{"compound": "L12 TaRh3", "space_group": "Pm-3m", "system": "-1.2% uniaxial strain along [110]", "method": "DFT (r2SCAN)", "volume [Å³/atom]": 14.3, "expt.": "unstrained TaRh3 (Pm-3m): volume = 14.38 Å³/atom (diffraction)"}
{"compound": "SnAg₂BaS₄", "space_group": "I222, #23", "method": "PBEsol+D3(BJ)", "calculated band gap [eV]": 0.35, "expt.": "band gap = 1.77 eV (orthorhombic, single crystal)"}
{"compound": "Cu₂Ti₃", "space_group": "I4/mmm, #139", "method": "PET-OMat-S (machine-learned potential)", "bulk modulus [GPa]": 119}
{"compound": "KHF₂", "space_group": "R3̄m, #166", "method": "DFT (r2SCAN)", "lattice constant a [Å]": 4.057, "lattice constant c [Å]": 14.32, "density [g/cm³]": 1.906, "mean distance to the nearest neighbour [Å]": 1.516, "expt.": "KHF2 (α, I4/mcm): density = 2.37 g/cm³ (relative density)"}
{"compound": "OsMnSi₄", "space_group": "P4/mmm, #123", "method": "MACE-MPA-0 (machine-learned potential)", "volume [Å³/atom]": 13.9}
{"compound": "ZnAg₂Ba", "space_group": "R3̄m, #166", "method": "DFT (r2SCAN)", "resistivity from phonons at 300 K (in the basal plane) [μΩ cm]": 17.43, "resistivity from phonons at 300 K (along c) [μΩ cm]": 60.34, "electron-phonon coupling constant λ": 0.497, "electrons' mean free path at 300 K [nm]": 7.054}
{"compound": "CuPtAg4", "space_group": "C2/m", "method": "EAM (force field)", "lowest optical phonon at the zone centre (negative if imaginary) [cm⁻¹]": 67.84}
{"compound": "Ca₆Se₃O₂", "space_group": "C2/m, #12", "system": "(001)-plane biaxial strain: -1%", "method": "r2SCANh", "calculated band gap [eV]": 0.66}
{"compound": "Cu3BiSe4", "space_group": "I-42m", "method": "hybrid DFT (HSE06)", "calculated band gap [eV]": 0.00}
{"compound": "Cu2ZnHfS4", "space_group": "I-42m", "system": "+1.6% biaxial strain in the (001) plane, other dimensions held", "method": "PET-MAD-S 1.6+D3(BJ) (machine-learned potential)", "energy relative to the unstrained cell [meV/atom]": 5.501, "mean in-plane stress, positive in tension [GPa]": 2.744}
{"compound": "Cu₃Au₃Ti₂ZrHf₃", "space_group": "Cmm2, #35", "system": "ε = +2.4% along [001], all other strain components zero", "method": "DFT (r2SCAN)", "remark": "without LO-TO splitting", "top optical phonon [cm-1]": 242}
{"compound": "Ti4GaGe", "space_group": "P-6m2", "method": "DFT-PBEsol", "density of states within about 0.2 eV of the Fermi level [states/eV per atom]": 0.958, "shear modulus (Hill average) [GPa]": 75.28, "Young's modulus (Hill average) [GPa]": 191.1, "elastic constant C11 [GPa]": 247.9, "elastic constant C12 [GPa]": 111.4, "elastic constant C13 [GPa]": 70.92}
{"compound": "W₂InNaO₈", "space_group": "P3̄m1, #164", "method": "evGW0@r2SCAN", "calculated band gap [eV]": 6.86}
{"compound": "Al₂Ga₅InSb₈", "space_group": "R3m, #160", "method": "DFT (r2SCAN)", "lowest optical phonon at the zone centre (negative if imaginary) [cm⁻¹]": 23.34, "mean lattice thermal conductivity at 300 K [W/(m K)]": 17.11, "lattice thermal conductivity across the c axis at 300 K [W/(m K)]": 19.87, "lattice thermal conductivity along the c axis at 300 K [W/(m K)]": 11.60, "mean lattice thermal conductivity at 300 K with a single isotope of each element [W/(m K)]": 17.39}
{"compound": "AgGaS2", "space_group": "P3m1", "method": "hybrid DFT (HSE06)", "volume [Å³/atom]": 19.0, "expt.": "AgGaS2 (I-42d): volume = 21.15 Å³/atom (diffraction)"}
{"compound": "AgBaBr₆", "space_group": "R3̄m, #166", "method": "DFT (r2SCAN)", "lowest optical phonon at the zone centre (negative if imaginary) [cm⁻¹]": 17.87}
{"compound": "GaAu", "space_group": "Pnma, #62", "method": "DFT (LDA)", "density of states within about 0.2 eV of the Fermi level [states/eV per atom]": 0.240}
{"compound": "AlScYZn", "space_group": "F4̄3m, #216", "method": "DFT (r2SCAN)", "energy of formation [eV/atom]": -0.44}
{"compound": "BiSbAlS₄Cl", "space_group": "Cm, #8", "method": "v2-sregTM", "calculated band gap [eV]": 1.75}
{"compound": "ordered Sc₀.₇₅In₀.₂₅N", "space_group": "I4/mmm, #139", "system": "ε = +2% along [001], all other strain components zero", "method": "HLE17", "calculated band gap [eV]": 1.09}
{"compound": "Pd3In", "space_group": "Pm-3m", "system": "-1% uniaxial strain along [001]", "method": "DFT (r2SCAN)", "volume [Å³/atom]": 16.0}
{"compound": "Pt₅Fe₄", "space_group": "I4/mmm, #139", "method": "DFT-PBEsol", "remark": "without LO-TO splitting", "top optical phonon [cm-1]": 232}
{"compound": "chalcopyrite SnBeP₂", "method": "hybrid DFT (HSE06)", "calculated band gap [eV]": 1.66}
{"compound": "LaYO2H2", "space_group": "P-4m2", "system": "2 + 2 superlattice", "method": "HSE12", "volume [Å³/atom]": 13.5}
{"compound": "InCd₂AgS₄", "space_group": "I4̄2m, #121", "system": "external pressure of 3 GPa", "method": "DFT (r2SCAN)", "remark": "without LO-TO splitting", "top optical phonon [cm-1]": 330}
{"compound": "GaInZn", "space_group": "P4/nmm, #129", "method": "DFT (r2SCAN)", "volume [Å³/atom]": 19.5}
{"compound": "CGe₃Si₆", "space_group": "Imm2, #44", "method": "DFT-PBEsol", "volume [Å³/atom]": 18.8}
{"compound": "ordered W₀.₅Mo₀.₅Pt", "space_group": "Pmm2, #25", "method": "DFT-PBEsol", "lowest optical phonon at the zone centre (negative if imaginary) [cm⁻¹]": 94.40, "electron-phonon coupling constant λ": 0.410, "electrons' mean free path at 300 K [nm]": 5.737}
{"compound": "TaAlBa₂O₆", "space_group": "Fm3̄m, #225", "method": "DFT-PBEsol", "volume [Å³/atom]": 12.5}
{"compound": "LaRh2PdB", "space_group": "P4/mmm", "method": "DFT (r2SCAN)", "volume [Å³/atom]": 15.8}
{"compound": "CdPb₆Se₇", "space_group": "I4/mmm, #139", "method": "LC-ωPBE", "calculated smallest direct gap [eV]": 4.768}
{"compound": "NiFe₇", "space_group": "R3̄m, #166", "method": "AM05", "calculated band gap [eV]": 0.00}